Crystal, Space group, System, Theory, Mean atomic volume [Å3/atom], measured
Tl₂Ba₂O₅, Ima2, +2.4% biaxial strain in the (001) plane, N12, 18.5, unstrained Tl2Ba2O5 (Pnma): volume 18.17 Å³/atom (diffraction)
VMgPO₂F₈, Cm, -, rVV10, 13.7, -
Ni₈V₃Nb, Immm, -0.5% biaxial strain in the (001) plane, DFT-PBEsol, 11.5, -
SnSi₄C, Imm2, at 8 GPa, DFT-HSE06, 17.1, -
Al3AsSb2, I-4m2, -, TPSS, 27.6, -
Mg₆Ca₂SrSb₆, P-31m, -, DFT-PBEsol, 28.5, -
HfPtSi, F-43m, +2% uniaxial strain along [001], SCAN, 18.2, unstrained HfPtSi (Pnma): volume 15.91 Å³/atom (diffraction)
ordered CdS₀.₂Te₀.₈, I-4m2, -, DFT-PBEsol, 32.1, -
PbMgSe₂, P-3m1, -, DFT-PBEsol, 24.5, -
LaPtGe, Fdd2, -, PET-OMAD-S (machine-learned potential), 22.4, -
LiScSn2O6, R3, -, PET-OMat-S (machine-learned potential), 11.9, -
ZnMgSi, P-62m, -, r2SCAN-L, 16.6, -
SrWO4, P2/c, -, PET-OMAD-S (machine-learned potential), 13.8, -
YTiZr, P3m1, -, DFT (LDA), 21.7, -
lithium azide, R-3m, -, PET-OMat-S (machine-learned potential), 11.3, -
V3GaN, Cmcm, -, DFT-r2SCAN, 11.8, -
ZrMgN₂, I4₁/amd, -, PET-OMat-S (machine-learned potential), 11.6, -
Al₄NiPdY₂, Amm2, -, DFT-PBEsol, 18.0, -
AlIn₂YN₄, Cmmm, -, SevenNet-0 (machine-learned potential), 12.3, -
RbP₃, I4/mcm, -, DFT-r2SCAN, 34.0, -
AgKCsSb, P2₁/m, -1.2% biaxial strain in the (001) plane, DFT-r2SCAN, 37.7, -
Zn₃S₂Se, P31m, -, DFT-PBEsol, 20.2, -
TiZr₅O₆, P-6, -, DFT-r2SCAN, 12.4, -
MgGaP, P4/nmm, -, PBEsol+D3(BJ), 18.4, -